## Hg3STe2 (Cmc2_1)
PET-OMat-S+D3(BJ) (machine-learned potential) results
bulk modulus: 44 GPa

## Co2AgAl4 (R-3m), (11-20) slab, 5.6 Å film
DFT (PBEsol) results
magnetic moment: 0.25 μB/atom

## CdCN2 (cadmium carbodiimide) (R-3m)
HSE06 hybrid DFT results
calculated widest gap near the Fermi level: 3.647 eV
calculated gap between filled and empty levels: 3.647 eV

## MnReAu2Ga4 (C2/m)
HSE06 hybrid DFT results
remark: doubtful: it includes the strain energy of another functional's geometry
formation energy: -0.07 eV/atom

## SrCaSSe (R3m), neutral S vacancy, 28-atom cell, from the pure elements
HSE06 hybrid DFT results
formation energy: 5.06 eV

## SrSnS2 (Pmn2_1), (0 1 0) slab, 11.8 Å film
MS-B86bl results
remark: doubtful: it includes the strain energy of another functional's geometry
surface energy: 0.26 J/m2

## K2NaTiOF5 (I4mm), (100) surface, 11.7 Å film
HSE12s results
remark: doubtful: it includes the strain energy of another functional's geometry
surface energy: 0.40 J/m2

## Mn3C (trimanganese carbide) (Pnma)
DFT (PBEsol) results
lattice constant a: 4.882 Å
lattice constant b: 6.596 Å
lattice constant c: 4.394 Å
density: 8.300 g/cm³
mean distance to the nearest neighbour: 1.950 Å
mean distance from Mn to its 2 nearest neighbours: 1.964 Å
lab value: a = 5.08, b = 6.772, c = 4.53 Å (experimental cell quoted in Table S5, on the paper's own axes), density = 7.53 g/cm³ (X-ray)